r2SCAN+rVV10 predicts that tetragonal Hf12CsTe4Se4 (P4mm) (nonmagnetic calculation) has a ΔEf of -0.9 eV per atom. r²SCAN predicts that the (021) surface of Na12Nb4O15(O2) (Cm) has a surface energy σ of 0.4 J m-2. r²SCAN gives tetragonal Al2Pt6MnCa (I4/mmm) a K0 of 158 GPa. HSE predicts that orthorhombic GaHgS2Cl (Pmn21) has a calculated min. direct gap of 2.26 eV. r²SCAN gives the (20-21) face of hexagonal Mn3N (P6322) a surface energy σ of 1.6 J m-2. r2SCAN+rVV10 gives Ag2MoO4 (Fd-3m) a ΔEf of -1.3 eV per atom. In the lab, it shows a formation enthalpy of -840.9 kJ/mol. r2SCAN+rVV10 predicts that hexagonal InCsB2N2 (P-6m2) has a ΔEf of -1.0 eV per atom. HSE gives trigonal Ca11Sb12O41 (P3m1) a mass density of 5.13 g/cm^3 and an E_hull (compound itself excluded from the hull) of 76 meV/atom. r²SCAN gives the (1 0 0) face of tetragonal Ba3Tl2O6 (I4/mmm) a surface energy σ of 0.6 J m-2. the study of adsorption in HSE06 (starting from r2SCAN+rVV10's structures) gives the (0 1 0) face of monoclinic Zn2CdTe3 (Cc) a ΔE_ads(CO) at the HSE06 level of -0.17 eV. r²SCAN predicts that hexagonal IrRu3 (P63/mmc) has a magnetization M of 0.0 μB/atom. r2SCAN+rVV10 predicts that a neutral Te vacancy in KSrCaYTe4 (Imma) has a vacancy-induced change in total magnetic moment of 0.00 Bohr magnetons.